DFT results

- mohite (dicopper tin trisulfide): DFT-LDA cell volume per atom 18.9 Å³/atom; vs expt.: volume 20.06 Å³/atom (293 K, diffraction)
- powellite (calcium molybdenum oxide): revPBE elastic modulus C33 94.1 GPa, elastic modulus C44 25.8 GPa, elastic modulus C66 30.5 GPa; vs expt.: C33 126 GPa (single crystal, 293 K), C44 36.9 GPa (tetragonal 4/m, single crystal), C66 45 GPa (tetragonal 4/m, single crystal)
- seligmannite (PbCuAsS3): DFT (r2SCAN) ΔEf -0.40 eV atom⁻¹
- C15 CaAl2 in Fd-3m: MACE-MPA-0 (a learned potential that was trained on PBE), at its own relaxed structure and not DFT's cell volume per atom 21.2 Å³/atom; vs expt.: volume 21.49 Å³/atom (diffraction)
- cubic Ca4Al6WO16 in I-43m: DFT (PBEsol) ΔEf -2.96 eV atom⁻¹
- rhombohedral dipotassium magnesium dicarbonate (K2Mg(CO3)2) in R-3m: hybrid DFT (HSE06) cell volume per atom 12.3 Å³/atom
- monoclinic TlAsS2 in P21/c, on the r2SCAN+rVV10 structure: PBE0 calculated minimum direct band gap 3.05 eV; vs expt.: band gap 2.25 eV (lorandite, single crystal, polarized optical spectroscopy)
- D023 hafnium trialuminide in I4/mmm: HSE06+D3 cell volume per atom 16.2 Å³/atom
- ScMn2 Laves phase: DFT (PBE) ΔEf -0.13 eV atom⁻¹
- rutile FeF2 in P42/mnm: hybrid DFT (HSE06) local spin moment on Fe 3.45 μ_B; vs expt.: ordered moment 4 μB (for Fe, 23 K)
- hexagonal V2GeC in P63/mmc: vdW-DF2 aggregate shear modulus 77.1 GPa, isotropic Young's modulus 196 GPa, Poisson's ratio (polycrystalline average) 0.272, elastic modulus C11 225 GPa, elastic modulus C12 87.3 GPa, elastic modulus C13 112 GPa
- Magnéli phase tetravanadium heptoxide: MS2 a 5.540 Å, b-axis lattice constant 6.820 Å, lattice constant c 6.980 Å, unit-cell parameter α 63.45 degrees, beta 71.35 degrees, γ 76.40 degrees; vs expt.: a = 5.504 Å (four-circle X-ray diffraction, on the paper's own axes)
- cubic lithium iodide (LiI) in Fm-3m: revPBE+D3 (remark: of the electrons alone, at long wavelengths) refractive index n 2.09, birefringence Δn 0.000; vs expt.: refractive index 1.955 (at 589.3 nm)
- MAX-phase Ti2GaN: rev-vdW-DF2 a 2.999 Å, lattice constant c 13.242 Å; vs expt.: a = 3.003 Å (hexagonal)
- B1 silver(I) chloride: PBE+D3 cell volume per atom 20.9 Å³/atom; vs expt.: volume 21.33 Å³/atom (diffraction)
- monoclinic Ga4SnSe7 in Pc: MS2 a 7.631 Å, b-axis lattice constant 6.735 Å, lattice constant c 13.130 Å, beta 106.39 degrees; vs expt.: a = 7.577, b = 6.666, c = 13.023 Å (293 K, X-ray diffraction, on the paper's own axes)
- wolframite-type MgWO4 in P2/c: PET-MAD (a learned potential that was trained on r2SCAN), at its own relaxed structure and not DFT's cell volume per atom 10.9 Å³/atom; vs expt.: volume 10.98 Å³/atom (diffraction)
- orthorhombic Y-123 (Ba2YCu3O7) in Pmmm: DFT (PBE) bulk modulus B 110 GPa; vs expt.: bulk modulus 70.8 GPa (295 K, bulk YBCO with microcracks)
- orthorhombic BiMn2O5 in Pbam: HSE06+D3 (remark: of the electrons alone, at long wavelengths) refractive index n 2.49, birefringence Δn 0.260
- La2MgTiO6 in P21/c: r2SCAN0 cell volume per atom 12.0 Å³/atom; vs expt.: volume 12.10 Å³/atom (diffraction)
- HfAg in P4/nmm: HSE06, corrected for spin-orbit coupling ΔEf -0.11 eV atom⁻¹
- tetragonal manganese distannide (MnSn2) in I4/mcm: vdW-DF2 cell volume per atom 23.8 Å³/atom; vs expt.: volume 20.13 Å³/atom (diffraction)
- D022 VPt3 in I4/mmm: PET-OMat (a learned potential that was trained on PBE), at its own relaxed structure and not DFT's cell volume per atom 14.9 Å³/atom; vs expt.: volume 14.36 Å³/atom (diffraction)
- A15 trichromium silicide: vdW-DF2 a 4.584 Å; vs expt.: a = 4.555 Å (A15)